Computed values

compound  space group  system  functional  remark  result  measured
Al3PAsSb  P3m1  -  PET-OMAD-S (machine-learned potential)  -  C44 30.11 GPa; Poisson's ratio (Hill) 0.280; hardness (Vickers, empirical estimate) 4.936 GPa; polycrystalline P-wave velocity 5.476 km/s; transverse elastic wave velocity in the polycrystal 3.026 km/s; θD^el 348.4 K  -
ordered PtGe0.5Si0.5  Pmn2_1, #31  -  PBE  -  N(E) within ~0.2 eV of EF 0.248 states/eV per atom  -
SnZnTe2  I4/mcm, #140  -  PBE  -  N(E) within ~0.2 eV of EF 0.450 states/eV per atom  -
ScAl2B2N5  R3m  -  PBEsol  -  ΔHf -0.99 eV per atom  -
Ba2ZrTiO6  Amm2  -  GLLB-SC  -  computed energy gap 5.13 eV  Ba2ZrTiO6 (alloy, Pm-3m): band gap = 3.3 eV (diffuse reflectance)
NbWMo2S8  P3m1, #156  -  GFN1-xTB (tight binding)  -  computed energy gap 0.00 eV  -
BaAlBO3F2  P-62c  -0.5% biaxial strain in the (0001) plane  optB88-vdW  -  computed minimum vertical band gap 6.675 eV  unstrained BaAlBO3F2 (P-62c): optical gap = 7.52 eV (UV absorption edge)
monoclinic In2Ge2O7  -  +1% [010] uniaxial strain  PBEsol  -  computed energy gap 1.96 eV  unstrained In2Ge2O7 (C2/m): band gap = 4.43 eV
Ag3Cu4Al3  P3m1  +4.5% biaxial strain in the (0001) plane, other dimensions held  PBEsol  doubtful  strain energy 39.92 meV per atom  -
SrAl2HfO6  Imm2  +1% biaxial strain in the (100) plane  PET-OMat-S (machine-learned potential)  -  volume per atom 10.7 Å³ per atom  -
KNa2SbBr6  P4/m, #83  -  PBE+D3(BJ)  -  conduction-band effective mass 0.18 m₀  -
h-BN  P63/mmc  +2% uniaxial strain along [1-100], other dimensions held  GFN1-xTB (tight binding)  doubtful  harmonic mean of the directional hole effective masses 1.277 m₀  -
ordered Si0.5Sn0.5  P-3m1, #164  -  PET-OMAD-S (machine-learned potential)  -  volume per atom 26.5 Å³ per atom  -
Mo6CoIr  Pm-3, #200  +1.5% (111) biaxial strain  PW91  -  magnetic moment 0.22 μB/atom  -
ordered Ga0.5Al0.5N  P3m1, #156  -  HSEsol+SOC  -  computed minimum vertical band gap 4.123 eV  -
CdCuZnTe3  Imm2, #44  -0.5% [010] uniaxial strain  PBEsol  -  N(E) within ~0.2 eV of EF 0.430 states/eV per atom; strain energy 0.080 meV per atom; uniaxial stress (+ tensile, − compressive) -0.180 GPa  -
Y2InN3  P-3m1, #164  fixed Sc2InN3 cell  PBEsol  -  mean nearest-neighbor separation 2.257 Å; ⟨d⟩ from the Y site to its 6 NNs 2.281 Å  -
LuAuGe  P63mc  -0.75% uniaxial strain along [11-20]  PBE  doubtful  N(E) within ~0.2 eV of EF 0.148 states/eV per atom  -
ZnSiS3  R3c, #161  +2% [0001] uniaxial strain  PBE  -  strain energy 2.216 meV per atom; uniaxial stress (+ tensile, − compressive) 2.225 GPa  -
HfTiO4  I-4m2  at 10 GPa  PBE  -  volume per atom 12.3 Å³ per atom  -
hcp Ru  P63/mmc  -3.6% biaxial strain in the (11-20) plane, other dimensions held  PBEsol  -  mean nearest-neighbor separation 2.544 Å; shortest Ru–neighbor distance in the first coordination shell 2.544 Å; longest Ru–neighbour distance in the first coordination sphere 2.692 Å  -
Mg2SiGeN4  Pc  +1.5% biaxial strain in the (010) plane, other dimensions held  PBE+D3  -  strain energy 5.797 meV per atom; average in-plane stress (tensile positive) 5.176 GPa  -
LiCuCl2  P4/mmm, #123  -  PBE  without LO-TO splitting  maximum zone-center phonon frequency (no LO-TO splitting) 210 1/cm  -
L12 Pt3Ga  Pm-3m  -  CHGNet 0.3.0 (machine-learned potential)  without LO-TO splitting  maximum zone-center phonon frequency (no LO-TO splitting) 132 1/cm  -
TaSnS3Se  -  sheet, +2% biaxial strain in its plane  LDA  doubtful  WF 5.58 eV  -
Ga2InHf2N5  R-3m, #166  fixed Sc2InHf2N5 cell  PBE  -  mean nearest-neighbor separation 2.259 Å; ⟨d⟩ from the Ga site to its 6 NNs 2.234 Å  -
CsYCdSe3  Cmcm, #63  -  HSE06@PBE  -  computed minimum vertical band gap 3.067 eV  optical gap = 2.54 eV (for light along the 11.1 Å axis, at an unstated temperature, by optical absorption, on a single crystal)
SnSi5  I-4m2, #119  -3.6% [100] uniaxial strain  GFN1-xTB (tight binding)  -  strain energy 10.68 meV per atom; uniaxial stress (+ tensile, − compressive) -4.050 GPa  -
TaW2MoS8  Pmm2  +4.5% shear strain between [100] and [001]  PBE  -  N(E) within ~0.4 eV of EF 0.212 states/eV per atom  -
AlBN2  Pmm2, #25  -  GLLB-SC  doubtful  harmonic mean of the directional hole effective masses 1.105 m₀  -
Cd6SeTe5  Cm  -  PET-MAD-S 1.6 (machine-learned potential)  -  lowest zone-center optical phonon frequency (negative if imaginary) 27.77 1/cm  -
ordered Cs0.5Na0.5F  P4/mmm, #123  -  PBE  -  computed energy gap 3.95 eV  -